{"formula": "B20 CoSi", "sg": "P213", "experiment": "a = 4.45 Å (cP8), density 6.56 g/cm³ (300 K)", "xc": "DFT-PBEsol", "a-axis length [Å]": 4.386, "density ρ [g/cm3]": 6.849, "nearest-neighbor distance averaged over all atoms [Å]": 2.298, "min. internuclear distance [Å]": 2.298}
{"formula": "Si3Ge", "sg": "P-4m2", "case": "As substituting for Si (next to 2 Ge and 2 Si), 1 in 24", "xc": "DFT-PBEsol", "a-axis length [Å]": 3.885, "c lattice constant [Å]": 5.509, "average distance from the impurity site to the 4 nearest atoms [Å]": 2.461, "ΔV_atom/V_atom [%]": 0.123}
{"formula": "Co4Pd3", "sg": "C2/m", "case": "Cu substituting for Pd (site 2 of 2), 11.1% Cu", "xc": "DFT-PBEsol", "a-axis length [Å]": 11.05, "cell length b [Å]": 2.607, "c lattice constant [Å]": 6.341, "average distance from the impurity site to the 12 nearest atoms [Å]": 2.619, "ΔV_atom/V_atom [%]": -1.277}
{"formula": "ScCu2InO4", "sg": "P-3m1", "xc": "DFT-PBEsol", "a-axis length [Å]": 3.245, "c lattice constant [Å]": 11.42}
{"formula": "In2GaAlSb4", "sg": "Pm", "xc": "DFT-PBE", "a-axis length [Å]": 7.870, "cell length b [Å]": 4.544, "c lattice constant [Å]": 7.887, "density ρ [g/cm3]": 5.077, "nearest-neighbor distance averaged over all atoms [Å]": 2.740, "mean Ga–neighbor distance (4 nearest neighbors) [Å]": 2.739}
{"formula": "ordered Hf0.875Zr0.125N", "sg": "P-6m2", "xc": "DFT-PBEsol", "a-axis length [Å]": 3.125, "c lattice constant [Å]": 21.55}
{"formula": "Mg2Cd3ZnTe6", "sg": "P2", "case": "indium substitutional on cadmium (In_Cd) (site 1 of 2), substituted fraction x = 1/6", "xc": "DFT-PBE", "a-axis length [Å]": 6.569, "cell length b [Å]": 6.565, "c lattice constant [Å]": 10.29, "average distance from the impurity site to the 4 nearest atoms [Å]": 2.962, "ΔV_atom/V_atom [%]": 1.582}
{"formula": "Ga2Al2N2AsP", "sg": "P2", "xc": "DFT-r2SCAN", "a-axis length [Å]": 4.983, "cell length b [Å]": 4.986, "c lattice constant [Å]": 5.018}
{"formula": "Sn2GeSSe5", "sg": "P1", "xc": "PBE+D3(BJ)", "a-axis length [Å]": 3.739, "cell length b [Å]": 5.953, "c lattice constant [Å]": 9.876}
{"formula": "Ti3CrN4", "sg": "P4/mmm", "xc": "DFT-r2SCAN", "a-axis length [Å]": 2.987, "c lattice constant [Å]": 8.433}
{"formula": "CdInAlO4", "sg": "R3m", "xc": "DFT-PBE", "a-axis length [Å]": 3.362, "c lattice constant [Å]": 27.27}
{"formula": "weberite-type Na2NiAlF7", "experiment": "a = 7.07, b = 10.04, c = 7.31 Å (powder, on the paper's own axes)", "xc": "DFT-PBEsol", "a-axis length [Å]": 7.028, "cell length b [Å]": 10.03, "c lattice constant [Å]": 7.347}
{"formula": "SnPtSe4", "sg": "P2/m", "xc": "rev-vdW-DF2", "a-axis length [Å]": 5.518, "cell length b [Å]": 3.835, "c lattice constant [Å]": 6.615}
{"formula": "hexagonal NiTe", "experiment": "a = 3.96, c = 5.37 Å (NiAs type (B8)), density 8.37 g/cm³ (NiAs type, X-ray density, X-ray powder diffraction)", "xc": "DFT-PBEsol", "a-axis length [Å]": 3.972, "c lattice constant [Å]": 5.180, "density ρ [g/cm3]": 8.741, "nearest-neighbor distance averaged over all atoms [Å]": 2.612, "min. internuclear distance [Å]": 2.590}
{"formula": "Ge11Si3", "sg": "Cm", "case": "phosphorus substitutional on silicon (P_Si) (site 2 of 3), substituted fraction x = 1/9", "xc": "DFT-PBE", "a-axis length [Å]": 6.998, "cell length b [Å]": 4.050, "c lattice constant [Å]": 23.09, "average distance from the impurity site to the 4 nearest atoms [Å]": 2.469, "ΔV_atom/V_atom [%]": 0.794}
{"formula": "CoPt2Ni2", "sg": "Imm2", "xc": "DFT-PBEsol", "a-axis length [Å]": 2.634, "cell length b [Å]": 3.597, "c lattice constant [Å]": 13.17, "density ρ [g/cm3]": 15.08, "nearest-neighbor distance averaged over all atoms [Å]": 2.452, "min. internuclear distance [Å]": 2.384}
{"formula": "NiAs-type CrSb", "sg": "P63/mmc", "experiment": "a = 4.118, c = 5.471 Å (NiAs type), density 7.08 g/cm³ (hexagonal)", "xc": "DFT-PBEsol", "a-axis length [Å]": 3.946, "c lattice constant [Å]": 5.729, "density ρ [g/cm3]": 7.469, "nearest-neighbor distance averaged over all atoms [Å]": 2.691, "min. internuclear distance [Å]": 2.691}
{"formula": "Sc4AlGaN6", "sg": "C2/m", "xc": "DFT-r2SCAN", "a-axis length [Å]": 5.431, "cell length b [Å]": 9.218, "c lattice constant [Å]": 5.430, "density ρ [g/cm3]": 4.707, "nearest-neighbor distance averaged over all atoms [Å]": 2.140, "angle between the a and c axes of the conventional cell [°]": 110.6}
{"formula": "tetragonal zircon BiVO4", "experiment": "a = 7.305, c = 6.463 Å (300 K, synchrotron powder XRD), density 6.25 g/cm³ (dreyerite, X-ray)", "xc": "DFT-PBEsol", "a-axis length [Å]": 7.303, "c lattice constant [Å]": 6.412, "density ρ [g/cm3]": 6.290, "nearest-neighbor distance averaged over all atoms [Å]": 1.828, "min. internuclear distance [Å]": 1.717}
{"formula": "anatase TiO2", "case": "hafnium substitutional on titanium (Hf_Ti), substituted fraction x = 1/10", "xc": "DFT-PBEsol", "a-axis length [Å]": 3.792, "c lattice constant [Å]": 9.675, "average distance from the impurity site to the 6 nearest atoms [Å]": 2.042, "ΔV_atom/V_atom [%]": 2.158}
{"formula": "1T-NbS2", "case": "at a (0001) biaxial strain of +1%", "experiment": "NbS2 (P-3m1): a = 3.42, c = 5.938 Å (film, 293 K, synchrotron powder XRD)", "xc": "PBE+D3(BJ)", "a-axis length [Å]": 3.350, "c lattice constant [Å]": 5.716}
{"formula": "InAlS3", "sg": "R3c", "case": "germanium substitutional on indium (Ge_In), substituted fraction x = 1/6", "xc": "DFT-PBE", "a-axis length [Å]": 6.351, "c lattice constant [Å]": 16.99, "average distance from the impurity site to the 6 nearest atoms [Å]": 2.571, "ΔV_atom/V_atom [%]": -0.668}
{"formula": "TaWMo", "sg": "Fmm2", "xc": "DFT-PBE", "a-axis length [Å]": 3.207, "cell length b [Å]": 4.594, "c lattice constant [Å]": 13.55, "density ρ [g/cm3]": 15.33, "nearest-neighbor distance averaged over all atoms [Å]": 2.739, "min. internuclear distance [Å]": 2.713}
{"formula": "ordered Sn0.25Ge0.375Si0.375", "sg": "P3m1", "case": "indium substitutional on tin (In_Sn) (next to 1 Ge and 3 Si), 12.5% In substitution", "xc": "DFT-r2SCAN", "a-axis length [Å]": 4.084, "c lattice constant [Å]": 13.60, "average distance from the impurity site to the 4 nearest atoms [Å]": 2.554, "ΔV_atom/V_atom [%]": -0.352}
{"formula": "CdSn3O4", "sg": "Amm2", "xc": "PBE+D3(BJ)", "a-axis length [Å]": 3.965, "cell length b [Å]": 7.501, "c lattice constant [Å]": 9.252, "density ρ [g/cm3]": 6.428, "nearest-neighbor distance averaged over all atoms [Å]": 2.192, "mean interlayer d-spacing [Å]": 4.626}
{"formula": "Ga2AlN3", "sg": "I-4m2", "case": "P substituting for N (next to 4 Ga), 1 in 15", "xc": "DFT-PBEsol", "a-axis length [Å]": 3.201, "c lattice constant [Å]": 13.49, "average distance from the impurity site to the 4 nearest atoms [Å]": 2.218, "ΔV_atom/V_atom [%]": 4.109}
{"formula": "ordered Si0.5Ge0.25Sn0.25", "sg": "P3m1", "xc": "DFT-PBEsol", "a-axis length [Å]": 4.065, "c lattice constant [Å]": 6.725, "density ρ [g/cm3]": 4.270, "nearest-neighbor distance averaged over all atoms [Å]": 2.431, "minimum interatomic distance excluding H atoms [Å]": 2.361}
{"formula": "RuAl2", "sg": "I4/mmm", "xc": "DFT-r2SCAN", "a-axis length [Å]": 3.122, "c lattice constant [Å]": 8.438}
{"formula": "TiSiC2", "sg": "P3m1", "xc": "DFT-r2SCAN", "a-axis length [Å]": 3.194, "c lattice constant [Å]": 15.90}
{"formula": "PtTe2", "sg": "P-3m1", "case": "phosphorus substitutional on tellurium (P_Te), substituted fraction x = 1/18", "xc": "DFT-r2SCAN", "a-axis length [Å]": 4.022, "c lattice constant [Å]": 5.520, "average distance from the impurity site to the 3 nearest atoms [Å]": 2.456, "ΔV_atom/V_atom [%]": -1.059}
{"formula": "beta-Ge3N4", "experiment": "a = 8.038, c = 3.074 Å (powder)", "xc": "DFT-PBE", "a-axis length [Å]": 8.128, "c lattice constant [Å]": 3.113}
{"formula": "TaMoN2", "sg": "P3m1", "xc": "DFT-PBEsol", "a-axis length [Å]": 2.873, "c lattice constant [Å]": 11.45}